Calculated properties

* cubic Br<sub>3</sub>CsPb in Pm-3m: LDA calculated minimum direct band gap 1.289 eV
* zinc-blende AlSb, +1% biaxial strain in the (111) plane: PBEsol calculated minimum direct band gap 1.250 eV [measured: unstrained AlSb (zincblende, F-43m): smallest direct gap = 2.3 eV (295 K, critical point E0, electroreflectance)]
* ordered Mg<sub>0.5</sub>Zn<sub>0.5</sub>O in Pmn2<sub>1</sub>, -1.6% uniaxial strain along [001]: HSE06 calculated minimum direct band gap 3.383 eV [measured: Mg0.5Zn0.5O (alloy, P63mc): band gap = 4.5 eV (film)]
* ordered Ge<sub>0.5</sub>Sn<sub>0.5</sub>Se<sub>2</sub>, 2D sheet: HSE06 (remark: doubtful: the step to a band edge, which was taken from another method's bands, may not hold here) calculated minimum direct band gap 0.996 eV
* InO<sub>6</sub>Sc<sub>3</sub> in Pm, at 4 GPa: PBE calculated minimum direct band gap 2.828 eV
* CdHgMgSe<sub>3</sub> in P3m1, +1.6% biaxial strain in the (11-20) plane, other dimensions held: PBEsol+D3(BJ) calculated minimum direct band gap 0.318 eV
* Cd<sub>6</sub>S<sub>3</sub>SeTe<sub>2</sub> in P3m1: AM05 (remark: doubtful: the gap is so narrow that the bands may be crossed or inverted) calculated minimum direct band gap 0.071 eV
* Janus SSeSn in P3m1: optB88-vdW calculated minimum direct band gap 0.703 eV
* wurtzite GaP: GW (G₀W₀@LDA) calculated minimum direct band gap 2.089 eV [measured: GaP (P63mc): band gap = 2.19 eV (nanostructure, film, 10 K, photoluminescence excitation)]
* Cd2SnSiO6 in R3, -1.2% biaxial strain in the (10-10) plane: HSE06@PBE calculated minimum direct band gap 3.396 eV
* SiS2-type BeCl<sub>2</sub>: PBE0@PBE calculated minimum direct band gap 8.794 eV
* GeSi2O6 in C222: PBE0@PBE calculated minimum direct band gap 7.394 eV